Calculated properties

compound; symmetry; system; theory; result; observed
In2Ga4Te3S3; Cm; sheet, 1 layer; HSE06+D3(BJ); "calculated direct band gap 2.237 eV; harmonic mean of the directional hole effective masses 0.270 m_e"; -
Ga₂AlAsTe₃(010) surface; Cm; 8.2 Å slab; HSE; calculated direct band gap 1.931 eV; -
Pb₄SnS₅; I4/m; -; HISS+SOC; calculated direct band gap 0.248 eV; -
LuBiO₄(001) surface; P2/c; 8.1 Å slab; HSE; calculated direct band gap 2.473 eV; -
ordered Hg₀.₂Zn₀.₈Se₀.₂Te₀.₈(010) surface; Cm; 6.4 Å slab; HISS; calculated direct band gap 2.680 eV; -
powellite (CaMoO₄); -; -; GGA-PBEsol; calculated direct band gap 3.383 eV; band gap = 4.5 eV (tetragonal scheelite, single crystal, optical absorption)
La₂OSe₂(100) surface; Cmc2₁; 4.2 Å slab; HISS+SOC; calculated direct band gap 3.966 eV; -
ordered Sr₀.₅Ca₀.₅TiO₃; I4̄2m; -; HSE; calculated direct band gap 3.667 eV; -
KTlO₂(112̄0) surface; R3̄m; 5.2 Å slab; HSE; calculated direct band gap 2.966 eV; -
Ag2AlBSe4; I-4; -; HSE; calculated direct band gap 2.466 eV; -
TiRhAs; F-43m; -; HSE; calculated direct band gap 2.382 eV; -
ordered In₀.₆Al₀.₄Sb(100) surface; Imm2; 4.5 Å slab; HSE; calculated direct band gap 1.899 eV; -